| Compound | Space group | System | Functional | Remark | Result | experiment |
|---|---|---|---|---|---|---|
| Pb3GeHg2Te6 | #65 | - | PBEsol | - | formation enthalpy -0.2 eV/atom | - |
| intermetallic MnFe3Pd3Ni | #25 | - | MS-PBEl | - | calculated energy gap 0.0 eV | - |
| Fe2TeSeS2 | Pm | - | WC | - | DOS within ~0.2 eV of EF 0.241 states/eV per atom | - |
| Ti4CoNi3 | Cm | Cm order with 50% unlike pairs | r2SCAN | - | cell parameter a 5.716 Å; b 8.055 Å; c-axis lattice parameter 4.998 Å; mass density 6.636 g cm⁻³; nearest-neighbor distance averaged over all atoms 2.496 Å | - |
| B2 MgY | Pm-3m | - | HSE12+SOC | - | atomic volume 28 Å³/atom | volume 27.20 Å³/atom (diffraction) |
| FeCo9Pt2 | P3m1 | +2% biaxial strain in the (11-20) plane | HSE06 | - | calculated energy gap 0.0 eV | - |
| Ba5YC6 (barium yttrium carbide) | #12 | - | PBEsol | - | shortest C–neighbor distance in the first coordination shell 2.359 Å; longest C bond length in the first coordination shell 2.447 Å | - |
| Li2YScS4 (lithium yttrium scandium sulfide) | #10 | - | LDA | - | atomic volume 18 Å³/atom | - |
| Rb2I3Br | C2/m | on the lattice of K2I3Br | PBEsol | - | CBM effective mass 0.62 m0 | - |
| Co3Cu5 | P4/mmm | - | TASK | - | net magnetization 0.7 μB per atom | - |
| silver indium selenide (AgInSe2) | #31 | - | r2SCAN | - | mass density 5.567 g cm⁻³; nearest-neighbor distance averaged over all atoms 2.569 Å | AgInSe2 (chalcopyrite, I-42d): density 5.81 g/cm³ (X-ray) |
| intermetallic NiPt | #38 | ε_[001] = +1%, uniaxial | TASK | - | reflectivity at 589 nm 69.10 %; optical constant n at 589 nm 2.491; absorption index k at 589 nm 4.479; optical constant n at 193 nm 1.245; absorption index k at 193 nm 1.658 | - |
| Co4PdPt3 | Cm | +1.5% shear strain between [100] and [010] | PBEsol | - | nearest-neighbor distance averaged over all atoms 2.466 Å; shortest Pt–neighbor distance in the first coordination shell 2.574 Å; longest Pt bond length in the first coordination shell 2.885 Å | - |
| intermetallic MoCo2Ni | #123 | - | r2SCAN | - | formation enthalpy 0.2 eV/atom | - |
| intermetallic Ca4RhSn3 | #25 | - | LAK | doubtful: it includes the strain energy of another functional's geometry | formation enthalpy -0.5 eV/atom | - |
| AlScPt2Ga2 | P-3m1 | - | r2SCAN | - | mass density 10.33 g cm⁻³; nearest-neighbor distance averaged over all atoms 2.631 Å; cell parameter a 4.331 Å; c-axis lattice parameter 5.954 Å; average of the 14 shortest interatomic distances from the Al site 2.879 Å | - |
| Ti2Se3 (titanium selenide) | #166 | +2% strain along [11-20], no Poisson relaxation | HISS | - | DOS within ~0.2 eV of EF 0.397 states/eV per atom | - |
| intermetallic Y2NiZn3 | #25 | - | PBEsol | - | atomic volume 19 Å³/atom | - |
| magnesium metagermanate (MgGeO3) | #146 | under biaxial strain of -3.6% in the (0001) plane | HSE06 | - | cell parameter a 4.796 Å; c-axis lattice parameter 27.08 Å; mass density 5.352 g cm⁻³; nearest-neighbor distance averaged over all atoms 1.873 Å; shortest O–neighbor distance in the first coordination shell 1.832 Å; longest O bond length in the first coordination shell 2.108 Å | unstrained MgGeO3 (ilmenite, R-3): density 4.97 g/cm³ |
| Cu4Hg2SnGeSe8 | #38 | - | MACE-MPA-0 (machine-learned potential) | - | formation enthalpy -0.3 eV/atom | - |
| intermetallic Rh2Ni3 | #71 | under biaxial strain of -1.5% in the (001) plane | PBEsol | - | DOS within ~0.2 eV of EF 1.879 states/eV per atom; spin polarisation in the vicinity of the Fermi level -2.43 %; energy relative to the unstrained structure 6.930 meV atom⁻¹; direction-averaged in-plane stress σip (positive for tension) -6.115 GPa | - |
| DyIBr | #11 | - | r2SCAN+D3(BJ) | - | atomic volume 36 Å³/atom | - |
| GeSn8C | #160 | P = 1.5 GPa | PBEsol | - | DOS within ~0.2 eV of EF 0.228 states/eV per atom | - |
| LiTlBr2Cl2 | Cm | - | rev-vdW-DF2 | - | CBM effective mass 0.36 m0 | - |
| intermetallic Pd2Al | #12 | - | optB86b-vdW | - | DOS within ~0.2 eV of EF 0.278 states/eV per atom | - |
| Cs2SeS2 | #36 | ε_[001] = -1%, uniaxial | r2SCAN | - | calculated lowest direct bandgap 1.470 eV | - |
| V3Pt | Pm-3m | - | PBEsol+SOC | - | DOS within ~0.2 eV of EF 1.522 states/eV per atom | - |
| AlInSi2Te6 | #149 | - | MACE-MPA-0+D3(BJ) (machine-learned potential) | - | formation enthalpy -0.2 eV/atom | - |
| dhcp aluminum | - | under biaxial strain of +0.75% in the (0001) plane | MS2 | - | DOS within ~0.2 eV of EF 0.395 states/eV per atom; mean magnitude of the group velocity on the Fermi surface 13.12 10⁵ m/s; energy relative to the unstrained structure 1.116 meV atom⁻¹; direction-averaged in-plane stress σip (positive for tension) 1.262 GPa | - |
| In2Al5As6Sb | #160 | - | PBEsol | - | atomic volume 25 Å³/atom | - |
| BaRu2Ge2 (barium ruthenium germanide) | #70 | P = 6 GPa | BEEF-vdW | - | DOS within ~0.2 eV of EF 0.273 states/eV per atom | - |
| CoAlNO | #26 | - | r2SCAN | not the ground state | atomic volume 11 Å³/atom | - |